LaCrO3 (space group Pnma), on the lattice of YCrO3 by PBE → largest spin moment on one atom 2.242 μB; vs measured: unstrained LaCrO3 (Pnma): ordered moment = 2.8 μB (powder, for Cr, neutron diffraction)
CaCl$_6$PbSn (space group P312) by optB88-vdW → calculated band gap 2.90 eV
Al$_2$AsGaSb$_2$ (space group Imm2) by r2SCAN → lowest optical phonon at the zone centre (negative if imaginary) 70.04 cm⁻¹
CuIn (space group P-3m1) by TPSS (remark: doubtful) → mean Fermi velocity 9.638 10⁵ m/s
CHfNZr (space group Cm), uniaxial strain ∥ [100]: -0.8% by LDA → density of states within about 0.4 eV of the Fermi level 0.231 states/eV per atom, energy relative to the unstrained cell 1.112 meV/atom, uniaxial stress, positive in tension -3.502 GPa
413 MAX phase AlN$_3$Ti$_4$, under biaxial strain of +2% in the (0001) plane, other dimensions fixed by GFN1-xTB (tight binding) (remark: without LO-TO splitting) → top optical phonon 456 cm-1; vs measured: unstrained AlN3Ti4 (P63/mmc): highest zone-centre phonon = 592 cm⁻¹ (300 K, Raman scattering)
CsCl-type RuSi (space group Pm-3m), -4.5% uniaxial strain along [001], other dimensions held by RPBE → energy relative to the unstrained cell 43.31 meV/atom, uniaxial stress, positive in tension -25.53 GPa
Cd$_2$PbSe$_3$ (space group I-4m2) by PET-OMAD-S (machine-learned potential) → volume 31.4 Å³/atom
1T-HfSe2 (space group P-3m1), +1.2% shear strain between [11-20] and [0001] by MACE-MPA-0+D3(BJ) (machine-learned potential) (remark: without LO-TO splitting) → top optical phonon 212 cm-1
zinc-blende Si$_{0.5}$Ge$_{0.5}$ (space group F-43m), +0.75% (001) biaxial strain by PBEsol → calculated smallest direct gap 1.483 eV
Bi$_2$SbSe$_3$ (space group P-3m1), keeping the Bi$_2$SbTe$_3$ lattice by rSCAN (remark: doubtful) → density of states at the Fermi level 0.564 states/eV per atom
theta-Al2O3 (space group C2/m), +4.5% uniaxial strain along [010], other dimensions held by PBEsol → mean electron mass 0.34 m_e
fluorite-type CoSi2 (space group Fm-3m) by PBEsol (remark: without LO-TO splitting) → top optical phonon 344 cm-1
HgISbZn (space group P3m1) by PBE+D3(BJ) → density 6.424 g/cm³, mean distance to the nearest neighbour 2.721 Å, lattice constant a 4.482 Å, lattice constant c 7.647 Å, mean distance from the Sb site to its 4 nearest neighbours 2.625 Å
Ba2PbTiO6 (space group Fm-3m) by PBEsol → energy of formation -2.53 eV/atom
Hf$_2$LaNaO$_6$ (space group Amm2), under 4 GPa by PBEsol → mean electron mass 0.72 m_e
cubic O$_3$SrTi (space group Pm-3m) by PBEsol → bulk modulus 185 GPa; vs measured: bulk modulus = 176 GPa (tausonite, powder, isothermal, static compression)
ordered Si$_{1.5}$Sn$_{0.5}$C (space group P3m1), +1.2% (0001) biaxial strain by PET-OMat-S (machine-learned potential) → volume 16.2 Å³/atom
PtPdF8 (space group C2), -0.5% uniaxial strain along [100] by HSE06@PBE (remark: doubtful: the step to a band edge, which was taken from another method's bands, may not hold here) → calculated band gap 2.27 eV
ordered ZrCoP$_{0.5}$Sb$_{0.5}$ (space group R3m), under 1.5 GPa by GW (G₀W₀@PBE) → calculated band gap 1.34 eV
ordered Hf$_{0.5}$Ti$_{0.5}$O$_2$ (space group P-4m2), under 9 GPa by GLLB-SC (remark: doubtful) → mean electron mass 1.50 m_e
ordered Cd$_{0.25}$Zn$_{0.75}$S$_{0.25}$Se$_{0.75}$ (space group R3m) by r2SCAN → volume 23.3 Å³/atom
AsBiNiRh (space group P3m1) by LDA → calculated band gap 0.00 eV
beta-BaCu$_2$S$_2$ by PBE+D3 → volume 19.0 Å³/atom; vs measured: BaCu2S2 (Pnma): volume = 19.51 Å³/atom (diffraction)
GeN$_8$PbSi$_4$ (space group Pm) by PBEsol (remark: without LO-TO splitting) → top optical phonon 983 cm-1
Al$_2$LuO$_6$Sc (space group R3) by PBEsol (remark: doubtful) → hole mass (harmonic mean over directions) 0.982 m_e
half-Heusler MnNiSb, under 10 GPa by PBEsol → lattice constant a 5.691 Å, density 8.483 g/cm³, mean distance to the nearest neighbour 2.464 Å, shortest distance from Mn to its first shell of neighbours 2.464 Å, longest distance from Mn to its first shell of neighbours 2.464 Å, change in volume -6.480 %; vs measured: MnNiSb (C1_b half-Heusler, F-43m) at ambient pressure: density = 7530 kg/m³; MnNiSb (half-Heusler, F-43m) at ambient pressure: a = 5.904 Å
CNb$_2$O (space group P-6m2), under 15 GPa by PBE → calculated band gap 0.00 eV
1T-HfS$_2$, uniaxial strain ∥ [1-100]: +1% by PBE+D3(BJ) → lattice constant a 3.632 Å, lattice constant c 5.758 Å, density 6.162 g/cm³, mean distance to the nearest neighbour 2.541 Å, shortest distance from Hf to its first shell of neighbours 2.541 Å, longest distance from Hf to its first shell of neighbours 2.549 Å; vs measured: unstrained HfS2 (CdI2 type, P-3m1): a = 3.635 Å; unstrained HfS2 (hexagonal, P-3m1): density = 6.03 g/cm³ (theoretical density)
CSi$_7$ (space group R3), uniaxial strain ∥ [11-20]: -1.5% by PBEsol → calculated band gap 0.00 eV
simple cubic Sn by PBE+D3(BJ) → volume 28.2 Å³/atom; vs measured: Sn (I41/amd): volume = 27.06 Å³/atom (298 K, diffraction)
ordered Mg$_{0.5}$Zn$_{0.5}$SnO$_3$ (space group R3), -1.2% (0001) biaxial strain by PBE+D3(BJ) → energy relative to the unstrained cell 3.752 meV/atom, mean in-plane stress, positive in tension -4.251 GPa